Task: estimate the LDA result for ordered W0.5Mo0.5O2 (No. 187) (uniaxial ε_[1-100] = +1%, ε_⊥ = 0).
Answer: min. optical phonon freq. at Γ (imag. as negative) 24.54 1/cm

Q: What does TPSS give for calcium telluride (No. 194)?
A: The calculated VBM–CBM gap is 2.03 eV.
Experiment gives CaTe (Fm-3m) an optical gap of 4.1 eV.

Q: What does B3PW91 give for aluminum antimonide (in the GaSb lattice)?
A: The calculated smallest direct gap is 2.541 eV.
Experimentally, unstrained AlSb (zincblende, F-43m) has a smallest direct gap of 2.3 eV (295 K, critical point E0, electroreflectance).

Q: What does TPSS give for InO6ScZn3 (No. 160) (+3% [11-20] uniaxial strain)?
A: The calculated VBM–CBM gap is 1.11 eV.

Task: estimate the SCAN result for AgBiBr5Cs2I (No. 107) (pressure: 6 GPa).
Answer: hole effective mass m_h* harmonically averaged over directions 0.235 m₀

Q: What does r2SCAN give for β-CoGa?
A: The magnetic moment is 0.19 μB/atom.

Task: estimate the PBE result for chalcopyrite silver aluminum selenide (No. 122) (pressure: 3 GPa).
Answer: cell volume per atom 24.0 Å^3/atom
When AgAlSe2 (I-42d) at ambient pressure is measured, the volume is 23.83 Å³/atom (diffraction).

Q: What does LDA give for a 2D sheet of ordered PtS0.5Te0.5?
A: The near-Fermi-level density of states (DOS, window half-width ≈ 0.2 eV) is 0.552 states/eV per atom.

Q: What does rigid-ion Morse (force field) give for O6Sr2TiZr (No. 225) (+3% [111] uniaxial strain)?
A: The cell volume per atom is 13.3 Å^3/atom.

Q: What does PBE give for half-Heusler PtSbSc?
A: The bulk elastic modulus is 112 GPa.

Task: estimate the PBE result for Mo3Nb2V3 (No. 25).
Answer: cell volume per atom 15.5 Å^3/atom

Task: estimate the PBE result for Cd3Co2Mg2 (No. 194).
Answer: cell volume per atom 18.2 Å^3/atom